{"compound": "ZnCdSn2P3As", "space_group": "P1", "system": "ε_biax = +2% in the (001) plane", "method": "DD-r2SCANH", "calculated E_g [eV]": 0.99}
{"compound": "Pb2Hg4Se3S3", "space_group": "P1", "system": "+3% biaxial strain in the (001) plane, other dimensions held", "method": "evGW0@r2SCAN", "calculated E_g [eV]": 2.05}
{"compound": "NaBiTi2O6 (sodium bismuth titanate)", "space_group": "R3", "system": "lattice fixed to that of NaBiHf2O6", "method": "hybrid DFT (HSE06)", "calculated E_g [eV]": 4.18, "experiment": "unstrained Bi0.5Na0.5TiO3 (rhombohedral perovskite, R3c): band gap = 3.3 eV"}
{"compound": "KNaPb2Br6", "space_group": "R3", "system": "+1.6% uniaxial strain along [1-100]", "method": "hybrid DFT (HSE06)", "calculated E_g [eV]": 3.49}
{"compound": "Ga3AlPAs3", "space_group": "Pmm2", "method": "revM06", "calculated E_g [eV]": 3.28}
{"compound": "Mo3S3Se2Te", "space_group": "Cm", "system": "ε_biax = +0.75% in the (001) plane", "method": "HSE06+D3(BJ)", "calculated E_g [eV]": 1.07}
{"compound": "BaCaIn2AsP", "space_group": "C2/m", "method": "evGW0@r2SCAN", "calculated E_g [eV]": 0.62}
{"compound": "Ga2NP", "space_group": "P-4m2", "method": "TASK", "calculated E_g [eV]": 1.47}
{"compound": "Pt3Ag", "space_group": "Cmmm", "method": "r2SCAN+D3(BJ)-ATM", "calculated E_g [eV]": 0.00}
{"compound": "In4AlAs3Sb2", "space_group": "Imm2", "method": "DFT-PBEsol", "calculated E_g [eV]": 0.00}
{"compound": "In2Al2NSb3", "space_group": "P-4m2", "method": "DFT (r2SCAN)", "calculated E_g [eV]": 0.00}
{"compound": "Ge2As2Te5", "space_group": "P-3m1", "system": "ε_biax = -0.8% in the (10-10) plane", "method": "B1WC", "calculated E_g [eV]": 0.72}
{"compound": "LuAlO3 (LuAP)", "space_group": "R-3c", "method": "DFT-PBEsol", "calculated E_g [eV]": 5.06}
{"compound": "Tl2BaCd2O4", "space_group": "C2/m", "method": "DFT (LDA)", "calculated E_g [eV]": 0.81}
{"compound": "SnO2", "space_group": "Pnma", "system": "on the lattice of TiO2", "method": "PBEsol+U", "calculated E_g [eV]": 2.24, "experiment": "unstrained SnO2 (rutile, P42/mnm): band gap = 3.5 eV"}
{"compound": "Cu2O", "space_group": "Pn-3m", "system": "+1.5% biaxial strain in the (111) plane", "method": "hybrid DFT (HSE06)", "calculated E_g [eV]": 2.00, "experiment": "unstrained Cu2O (Pn-3m): band gap = 2.0 eV (bulk)"}